Calculated properties

ordered Si$_{0.5}$Ge$_{0.5}$ (P$\bar{6}$m2, No. 187) was studied in MS2, where its volume equals 21.4 A^3/atom. Within r2SCAN meta-GGA, the Ti-Ta compound TiTa (R$\bar{3}$m, No. 166) is found to have a volume of 18.0 A^3/atom. Within PET-MAD-S 1.6 (machine-learned potential), the potassium bismuth oxide KBiO$_2$ (R$\bar{3}$m, No. 166) (at 10 GPa) is found to have a volume of 15.6 A^3/atom. In experiments on KBiO2 (C2/c) at ambient pressure, the volume is 18.92 Å³/atom (diffraction). Within PET-OMAD-S (machine-learned potential), the Ru-Ir compound Ru$_4$Ir$_3$ (P3m1, No. 156) (at 6 GPa) is found to have a volume of 13.4 A^3/atom.